Formula, Space group, System, Functional, Remark, Result, lab value
TiS2, -, sheet, PBEsol, -, electron work function 5.8 eV, -
tetragonal CsNaSe, "P4/nmm, no. 129", -, GW (G0W0@PBE), -, computed Eg (direct) 3.319 eV, -
monoclinic Ba2ZrSnO6, "C2/m, no. 12", on the lattice of Pb2ZrSnO6, r2SCAN, doubtful, directionally averaged hole effective mass (harmonic mean) 1.191 mₑ, -
orthorhombic Cu3AsSe2S2, "Cmm2, no. 35", -, PBE, -, computed band gap 0.0 eV, -
monoclinic Ga4B3P7, "Cm, no. 8", +3% uniaxial strain along [001], LDA, -, effective mass of electrons 0.32 mₑ, -
monoclinic NbW3S5Se3, "Pm, no. 6", +1.5% biaxial strain in the (001) plane, PBE+D3(BJ), -, a 5.684 angstrom; lattice parameter b 3.283 angstrom; c lattice constant 12.24 angstrom; density ρ 7.577 g cm⁻³; average nearest-neighbor distance 2.457 angstrom; shortest Nb–neighbor distance in the first coordination shell 2.447 angstrom, -
cubic perovskite PbSnO3, "Pm-3m, no. 221", at 3 GPa, BLYP, doubtful, directionally averaged hole effective mass (harmonic mean) 1.553 mₑ, -
rhombohedral Pd3Au3Sn2, "R-3m, no. 166", -, PBE, -, DOS within ~0.2 eV of EF 0.426 states/eV per atom, -
trigonal Sc2InGaO6, "P-3m1, no. 164", +1% biaxial strain in the (0001) plane, r²SCAN0, -, computed band gap 4.7 eV, -
tetragonal CoCu, "P4/nmm, no. 129", -, optB88-vdW, -, DOS within ~0.2 eV of EF 0.874 states/eV per atom; mean Fermi velocity ⟨vF⟩ 3.395 10⁵ m/s; spin polarisation near the Fermi level -62.95 %; largest atomic spin magnetic moment 1.510 μ_B, -
PtS2, -, "sheet, +2.4% biaxial strain in its plane", GFN1-xTB (tight binding), without LO-TO splitting, top zone-centre optical mode 315 1/cm, -
trigonal ordered In0.5Ga0.5As, "P3m1, no. 156", -, PBEsol, -, ΔEf -0.2 eV per atom, -
monoclinic ordered Cd0.5Hg0.5Se, "Cm, no. 8", -, MACE-MPA-0+D3(BJ) (machine-learned potential), -, G_VRH 10.54 GPa; E_VRH 29.25 GPa; ν (Hill average) 0.388; polycrystalline longitudinal sound velocity 2.936 km s⁻¹; polycrystalline shear wave velocity 1.258 km s⁻¹; Debye temperature derived from elastic moduli 137.2 K, -
monoclinic ordered Sn0.5Si0.5O2, "P2, no. 3", +2.4% biaxial strain in the (100) plane, rigid-ion Morse (force field), -, energy difference ΔE with respect to the unstrained lattice 3.160 meV atom⁻¹; mean in-plane normal stress in the tension-positive convention 1.484 GPa, -
orthorhombic HfSi2O6, "C222, no. 21", -, revPBE, -, computed band gap 5.2 eV, -
SnSeTe, -, sheet, PBE, without LO-TO splitting, top zone-centre optical mode 220 1/cm, -
orthorhombic PbGeSSe, "Pmc21, no. 26", -, PBEsol, -, a 4.017 angstrom; lattice parameter b 4.165 angstrom; c lattice constant 11.23 angstrom; density ρ 6.912 g cm⁻³; average nearest-neighbor distance 2.532 angstrom; shortest Pb–neighbor distance in the first coordination shell 2.837 angstrom, -
Ga3AlP3As, R3m, -, GW (G0W0@PBE), -, computed Eg (direct) 2.294 eV, -
trigonal Pd2AlSi2, "P-3m1, no. 164", on the lattice of Co2AlSi2, PBE, -, DOS within ~0.2 eV of EF 0.243 states/eV per atom, -
rhombohedral ScAlO3, "R3c, no. 161", -, PBEsol, -, volume 10 Å³/atom, ScAlO3 (Pnma): volume = 9.30 Å³/atom (diffraction)
monoclinic AgAlMo2O8, "P2, no. 3", "-4.5% biaxial strain in the (001) plane, other dimensions held", PBE, -, computed band gap 0.8 eV, -
CaH2O2, P-3m1, -, GW (G0W0@PBE), -, computed band gap 6.8 eV, -
monoclinic ordered In0.5Ga1.5O3, "Cm, no. 8", +4.5% biaxial strain in the (001) plane, GFN1-xTB (tight binding), -, volume 13 Å³/atom, -
hexagonal CdS, -, -, r2SCAN, -, static dielectric constant 9, static permittivity = 8.9 (300 K)